Computed values

[r²SCAN] Al4 Ba1 Ni1 (space group Cmcm, #63): energy of formation = -0.26 eV/atom
[r²SCAN] Hf3AlC4 (space group Pm-3m): energy of formation = -0.58 eV/atom
[revTPSS] Ag3 Al5 Ba1 (space group Cmcm, #63): energy of formation = -0.15 eV/atom
[r²SCAN] Ge1 H1 La1 (space group Cmcm, #63): energy of formation = -0.89 eV/atom
[HSE06] ordered Ga₀.₅Al₀.₅Te (space group P-6m2, #187): energy of formation = -0.48 eV/atom
[rev-vdW-DF2] anticotunnite sodium monosulfide: energy of formation = -1.11 eV/atom; vs expt.: Na2S (Fm-3m): formation enthalpy -365 kJ/mol (298 K, thermochemical tables)
[r²SCAN+rVV10] Bi2 O2 S3 Sr2 (space group C2/m, #12): energy of formation = -1.75 eV/atom
[r²SCAN] Ni3 Pd4 (space group C2/m, #12): energy of formation = 0.03 eV/atom
[r²SCAN] Cu1 Ga1 Sr2 (space group R3m, #160): energy of formation = -0.28 eV/atom
[r²SCAN+rVV10] AgGe2Te3 (space group Immm): energy of formation = -0.04 eV/atom
[HSE06] 2H-SiC (space group P63mc): energy of formation = -0.27 eV/atom; vs expt.: SiC (F-43m): formation enthalpy -73.1 kJ/mol (give or take 0.033, at 298 K)
[r²SCAN] Bi1 La3 O6 (space group R-3, #148), nonmagnetic calculation: energy of formation = -3.05 eV/atom
[r²SCAN] Ta3SiC (space group Cmcm): energy of formation = -0.67 eV/atom
[HSE06+D3] NaC₆O₃N₃H₁₅Br (space group P31c, #159): energy of formation = -0.50 eV/atom
[r²SCAN] Mg3 Sn1 Y4 (space group Im-3m, #229): energy of formation = -0.32 eV/atom
[PBEsol] Cu2 Te3 Zr1 (space group C2/m, #12): energy of formation = -0.50 eV/atom
[r²SCAN+rVV10] S3 Sb1 Sc1 (space group P2₁/m, #11): energy of formation = -1.22 eV/atom
[r²SCAN] Heusler Ni₂MnGe: energy of formation = -0.29 eV/atom
[r²SCAN] YSc3O6 (space group Ia-3): energy of formation = -3.83 eV/atom
[HSE06] magnesium metastannate (MgSnO₃) (space group Pna2₁, #33): energy of formation = -2.09 eV/atom
[r²SCAN+rVV10] Ag1 Ge1 P3 Si1 (space group Cc, #9): energy of formation = -0.07 eV/atom
[HSE06] In1 Lu1 O3 (space group Ibca, #73): energy of formation = -2.63 eV/atom
[r²SCAN+rVV10] Al2 O5 Sr2 (space group Ima2, #46): energy of formation = -3.27 eV/atom
[r²SCAN+rVV10] Al2 Mg1 N4 Si1 (space group I-42m, #121): energy of formation = -1.51 eV/atom